DFT results

CoMn [R-3m], +2% [11-20] uniaxial strain | DFT (PBE) (remark: doubtful) | magnetic moment per atom 0.42 μB per atom
Mg3SeTe2 [P3m1] | BLYP | average volume per atom 33.0 Å³ per atom
rocksalt PbSe, -1% (001) biaxial strain | r2SCAN meta-GGA | average volume per atom 28.8 Å³ per atom [observed: unstrained PbSe (Fm-3m): volume 28.71 Å³/atom (diffraction)]
BiCu [P63/mmc] | DFT (PBE) | crystal density 10.31 g cm⁻³ | mean nearest-neighbour distance 2.730 Å | length of lattice vector a 4.417 Å | c 5.197 Å | avg. NN distance at the Cu site (8 neighbors) 2.796 Å